Q: What does GFN1-xTB (tight binding) give for rhodium metal (Rh) [Fm-3m, cubic] (biaxially strained by -2% in the (110) plane)?
A: The cell volume per atom is 14.0 Å³/atom.
When unstrained Rh (Fm-3m) is measured, the volume is 13.75 Å³/atom (diffraction).

Q: What does MACE-MPA-0 (machine-learned potential) give for AgZrPO5 [C2/c]?
A: The lowest optical phonon frequency at Γ (imaginary shown as negative) is 23.82 cm^-1.

Task: estimate the SOGGA result for HfNbCPb [P-3m1].
Answer: formation energy from the elements -0.55 eV atom⁻¹

Q: What does MACE-MPA-0 (machine-learned potential) give for orthorhombic calcium hydride?
A: The cell volume per atom is 12.0 Å³/atom.
As measured, it has a volume of 12.23 Å³/atom (293 K, diffraction).

Task: estimate the r²SCAN-L result for NbW3S3Se5 [P3m1] (+1% biaxial strain in the (0001) plane).
Answer: density of electronic states g(E) within roughly 0.4 eV on either side of the Fermi level 0.251 states/eV per atom

Task: estimate the r²SCAN+rVV10 result for AlVCl4I2 [C2/m, monoclinic].
Answer: formation energy from the elements -1.46 eV atom⁻¹

Q: What does HSE give for Ba2SrAl2SnSe9 [P-3m1]?
A: The density of electronic states g(E) within roughly 0.4 eV on either side of the Fermi level is 0.453 states/eV per atom.

Task: estimate the GGA-PBEsol result for ScAgSe2 [C2/m, monoclinic] (remark: doubtful).
Answer: total (electronic + ionic) dielectric constant 19.5

Q: What does HSE give for TiCrIr6 [P-6m2, hexagonal]?
A: The calculated E_g is 0.00 eV.

Q: What does r²SCAN give for Cs3Na6SbAs2O12 [I222, orthorhombic]?
A: The cell volume per atom is 17.2 Å³/atom.

Task: estimate the DFT-LDA result for YGaBr6 [Fm-3m, cubic] (remark: without LO-TO splitting).
Answer: highest optical phonon frequency at Γ 224 cm^-1

Q: What does HSE give for TaCo [Pm-3m, cubic] (biaxially strained by -3% in the (001) plane) (remark: not the ground state)?
A: The calculated E_g is 0.00 eV.

Task: estimate the GGA-PBEsol result for Mg4In3Ge [P4/mmm, tetragonal].
Answer: cell volume per atom 21.3 Å³/atom

Q: What does HSE give for MoTiGaC [P-3m1]?
A: The calculated E_g is 0.00 eV.

Task: estimate the r²SCAN+D3(BJ) result for Sn5SSe5Te4 [P3m1, trigonal].
Answer: cell volume per atom 28.3 Å³/atom

Q: What does r²SCAN give for Y4Ag4Se3STe4 [Pm, monoclinic] ([001], [010] shear strain component = +1.8%)?
A: The directionally averaged hole effective mass (harmonic mean) is 0.740 m0, the energy difference ΔE with respect to the unstrained lattice is 0.569 meV/atom and the tangential stress is 0.372 GPa.

Task: estimate the PET-OMat-S (machine-learned potential) result for NiPdSn2 [P21/m].
Answer: cell volume per atom 18.2 Å³/atom

Q: What does HSE06@PBE give for a 2D sheet of bismuth oxide fluoride (BiOF)?
A: The ionization potential is 7.94 eV.

Q: What does HSE give for TiMo [P4/nmm, tetragonal]?
A: The density of electronic states g(E) within roughly 0.2 eV on either side of the Fermi level is 1.038 states/eV per atom and the average v_F is 3.947 10⁵ m/s.

Q: What does MACE-MPA-0 (machine-learned potential) give for LaAu2ZnSn [P4/nmm, tetragonal] (remark: doubtful: it relaxed to a cell whose proportions differ from the given one's by over 8%)?
A: The cell volume per atom is 23.0 Å³/atom.

Task: estimate the LDA (VWN) result for Ru4Pd4Ni [I4/mmm, tetragonal] (+3% [001] uniaxial strain).
Answer: density of electronic states g(E) within roughly 0.2 eV on either side of the Fermi level 1.500 states/eV per atom

Q: What does GGA-PBEsol give for Sc3Zn2In [P4/mmm, tetragonal]?
A: The formation energy from the elements is -0.43 eV atom⁻¹.

Q: What does r²SCAN give for CrGeAl2 [I4/mmm] (at 20 GPa)?
A: The density of electronic states g(E) within roughly 0.4 eV on either side of the Fermi level is 0.415 states/eV per atom and the largest on-site spin moment is 2.141 μ_B.

Q: What does r²SCAN give for Fe5Ni4Si3 [Imm2, orthorhombic] (Imm2 ordering, 83% unlike pairs)?
A: The net magnetization is 0.99 Bohr magnetons per atom.

Task: estimate the PET-OMAD-S+D3(BJ) (machine-learned potential) result for C6H3Cl3 [C2/c, monoclinic] (pressure: 4 GPa).
Answer: cell volume per atom 11.3 Å³/atom

Task: estimate the HSE result for InGaMgSe4 [R3m].
Answer: electron effective mass m* 0.14 m0

Task: estimate the r²SCAN result for 2H-silver gallium oxide (remark: without LO-TO splitting).
Answer: highest optical phonon frequency at Γ 697 cm^-1
In the lab, AgGaO2 (3-layer polytype, R-3m) shows a highest zone-centre phonon of 674 cm⁻¹ (powder, Raman).

Task: estimate the PET-MAD-S 1.6 (machine-learned potential) result for Ge9Sn [I-4] (-0.8% biaxial strain in the (001) plane).
Answer: energy difference ΔE with respect to the unstrained lattice 0.966 meV/atom and average of the two in-plane principal stresses (tension taken as positive) -0.793 GPa

Task: estimate the HSE result for CoRh3Bi4S4 [R3, rhombohedral].
Answer: electron effective mass m* 2.03 m0

Q: What does HSE give for Ru4Rh2NiAl7 [C2/m, monoclinic] (pressure: 3 GPa)?
A: The cell volume per atom is 12.7 Å³/atom.

Q: What does r²SCAN give for hcp aluminum (-0.8% [0001] uniaxial strain) (remark: doubtful: the k-mesh, or the interpolation on it, may be too coarse)?
A: The cell volume per atom is 15.9 Å³/atom.
When unstrained Al (Fm-3m) is measured, the volume is 16.60 Å³/atom (diffraction).

Task: estimate the HSE result for Sr2CoGe [R3m, rhombohedral].
Answer: lowest optical phonon frequency at Γ (imaginary shown as negative) 71.55 cm^-1